Simulation summary

Mo2Co5Rh in No. 38, +3% biaxial strain in the (010) plane; PET-OMat-S (machine-learned potential); mean atomic volume 12 Å³/atom
Cd2Pb3Sn3S8 in No. 25; DFT-r2SCAN; mean atomic volume 24 Å³/atom
Pd5PbSb in No. 123; DFT-r2SCAN; mean atomic volume 18 Å³/atom
TaTi2O6 in No. 162, P-31m order with 33% unlike pairs; DFT-PBEsol (remark: doubtful); mean atomic volume 11 Å³/atom
ordered NiCd0.5Zn0.5Se2 in No. 121; vdW-DF2; mean atomic volume 25 Å³/atom
PtCoO2 delafossite, -2% uniaxial strain along [1-100]; MACE-MPA-0 (machine-learned potential); mean atomic volume 11 Å³/atom
Sr2SI2 in No. 164; PBEsol+D3(BJ); mean atomic volume 34 Å³/atom
Bi4S3Te3 in R3m; DFT (LDA); mean atomic volume 28 Å³/atom
Ag3In4Sn in No. 99; DFT-r2SCAN; mean atomic volume 22 Å³/atom
Fe4CoNi15 in No. 123, -3% uniaxial strain along [110]; MEAM (force field); mean atomic volume 11 Å³/atom
B7N5P2 in No. 160; GFN1-xTB (tight binding); mean atomic volume 8 Å³/atom
Li2HCl in R-3m; WC; mean atomic volume 13 Å³/atom
Pd2Pt6In in Imm2, +0.75% biaxial strain in the (100) plane; DFT-r2SCAN; mean atomic volume 16 Å³/atom
Pb3Ge3S2Se4 in No. 164; DFT-HSE06; mean atomic volume 25 Å³/atom
CuAg in Pmma; DFT-PBEsol; mean atomic volume 14 Å³/atom
TiNi5Cu2 in No. 139, +1.6% biaxial strain in the (001) plane; DFT-r2SCAN; mean atomic volume 11 Å³/atom
La4Ni8CuAgSb6 in No. 121; DFT-r2SCAN; mean atomic volume 19 Å³/atom
ZrRhAl5 in P4/mmm; rSCAN; mean atomic volume 17 Å³/atom
MnRhO4 in No. 4; rVV10; mean atomic volume 11 Å³/atom
Nb2TaVGe2 in No. 71; DFT-HSE06; mean atomic volume 16 Å³/atom
Co3Mn2Pd2Ni in No. 115; DFT-PBEsol; mean atomic volume 12 Å³/atom
GeP2O6F2 in P-3; r²SCAN+D3(BJ); mean atomic volume 12 Å³/atom
strontium metaniobate (SrNb2O6) in No. 162; DFT-PBEsol; mean atomic volume 14 Å³/atom [measured: SrNb2O6 (P21/c): volume 13.18 Å³/atom (diffraction)]
Au2CuIn in I4/mmm; optB86b-vdW; mean atomic volume 17 Å³/atom